Computed values

Formula  Symmetry  System  Functional  Average volume per atom [Å³ per atom]  observed
Hf3WN6  No. 148  NM calculation  r²SCAN  12.2  -
Al2MoO5  No. 14  -  r²SCAN  9.4  -
Co3Ni3Cu  No. 129  -  r²SCAN  10.7  -
HgSc2S4  No. 227  -  r²SCAN  22.4  -
SrCa4Si2  Cm  -  r²SCAN  30.9  -
Th2HfZr3Se6S6  No. 6  -  r2SCAN+rVV10  26.4  -
GaAlI4  I41/a  -  HSE  53.0  -
Ti2Se  No. 129  -  r²SCAN  19.0  Ti2Se (Pnnm): volume 16.46 Å³/atom (diffraction)
Y2Zr2O7  No. 8  -  r²SCAN  13.0  -
Mg3RuO6  No. 148  -  r²SCAN  10.7  -
BiV3O6  No. 33  -  r2SCAN+U+rVV10  11.6  -
Ni6FeO7  C2  -  r2SCAN+U  9.3  -
InAlSnO4  No. 12  -  r2SCAN+rVV10  14.0  -
AgMg2InS4  No. 8  -  r²SCAN  23.6  -
LiSc4AlO8  No. 216  NM calculation  r2SCAN+U  11.5  -
TiMo2In  No. 129  -  r²SCAN  17.8  -
Ru3B4  No. 166  -  r²SCAN  9.6  -
Ti2Se5  No. 11  -  r²SCAN  23.1  -
In2TeO6  No. 60  NM calculation  r²SCAN  12.2  -
Fe4Pt2CuGa  No. 139  -  r²SCAN  13.1  -
Co2BPSe6  No. 146  -  r2SCAN+rVV10  18.9  -
NaRh2NbO6  R-3  no spin  r²SCAN  11.6  -
BaMg2Sb2  P-3m1  -  HSEsol  31.6  volume 31.92 Å³/atom (diffraction)
CoTi2WN5  No. 12  -  r²SCAN  10.3  -
TiGe3N5  No. 166  -  r²SCAN  11.4  -
NaCaGd2Y3O5Br2Cl4  No. 8  -  r²SCAN  23.9  -
Ta3Bi5  No. 51  -  r2SCAN+rVV10  28.6  -
ZnHfO3  No. 4  -  r²SCAN  11.6  -
LaPtSb  No. 194  -  r²SCAN  25.6  -
Ti2S3  No. 60  NM calculation  r2SCAN+rVV10  17.6  -
B2O3  Fdd2  -  r²SCAN  14.7  B2O3 (P3121): volume 9.05 Å³/atom (diffraction)
SrCuFeO3  No. 64  -  r2SCAN+U  15.1  -